Within r²SCANh, SnAc3NaS7 in P63 is found to have a formation energy from the elements of -2.0 eV per atom.
Within r²SCAN+D4, ordered PBr3.5Cl5.5 in P1 is found to have a formation energy from the elements of -0.5 eV per atom.
Within HSEsol, WHgBa2O6 in R-3 is found to have a formation energy from the elements of -2.3 eV per atom.
Within r²SCAN+U, Mn2CoLi3O6 in C2 is found to have a formation energy from the elements of -2.0 eV per atom.
FePt2Zn in I4/mmm was studied in DFT (r2SCAN), where its formation energy from the elements equals -0.5 eV per atom.
Within DFT-PBE, perovskite strontium cerate is found to have a formation energy from the elements of -3.2 eV per atom. Experimentally, SrCeO3 (Pnma) has a formation enthalpy of -1687 kJ/mol, or -3.497 eV/atom (298.15 K, solution calorimetry in HCl + KI).
Within DFT (r2SCAN), epsilon-silver vanadium oxide is found to have a formation energy from the elements of -2.1 eV per atom.
SnTi3H in Pm-3m was studied in DFT (r2SCAN), where its formation energy from the elements equals -0.4 eV per atom.
Al2Si2O7 in P-1 (no spin) was studied in DFT (r2SCAN), where its formation energy from the elements equals -3.1 eV per atom. Experimentally, Al2Si2O7 (metakaolinite) has a formation enthalpy of -792.7 kcal/mol (298 K).
FeLaCaO4 in P4/nmm was studied in r²SCAN+U, where its formation energy from the elements equals -2.9 eV per atom.
Li3Ni3NbO8 in C2/m was studied in DFT (r2SCAN), where its formation energy from the elements equals -1.9 eV per atom.
Within DFT (r2SCAN), Be2Ni3La in P6/mmm is found to have a formation energy from the elements of -0.3 eV per atom.
Within r²SCAN+rVV10, EuBa2O3 in R-3m is found to have a formation energy from the elements of -2.9 eV per atom.
Within r²SCAN+rVV10, Tl2Ag2TiS4 in I-42m is found to have a formation energy from the elements of -0.7 eV per atom.
BiCaBr2 in R-3m was studied in r²SCAN+rVV10, where its formation energy from the elements equals -1.7 eV per atom.
Within DFT (r2SCAN), TiYLiO4 in Pbcm is found to have a formation energy from the elements of -3.3 eV per atom.
AgTlSe in Pnma was studied in HSEsol, where its formation energy from the elements equals -0.3 eV per atom. As measured, it has a formation enthalpy of -74.3 kJ/mol (298 K, EMF).
Within DFT (r2SCAN), NiCu4Si2S7 in P1 is found to have a formation energy from the elements of -0.6 eV per atom.
Within r²SCAN+rVV10, Zr3N2Se2I2 in P-3m1 is found to have a formation energy from the elements of -1.6 eV per atom.
Within DFT (r2SCAN), AuMg3 in Pm-3n is found to have a formation energy from the elements of -0.3 eV per atom.
Nb5Te4 in I4/m was studied in DFT (r2SCAN), where its formation energy from the elements equals -0.4 eV per atom.
Within r²SCAN+rVV10, Cu2AgRbI4 in P2 is found to have a formation energy from the elements of -0.6 eV per atom.
Within HSEsol, Zr2BrCl3 in R3m is found to have a formation energy from the elements of -1.8 eV per atom.
Mo3Cr3K2Se6 in P-6 was studied in DFT (r2SCAN), where its formation energy from the elements equals -0.7 eV per atom.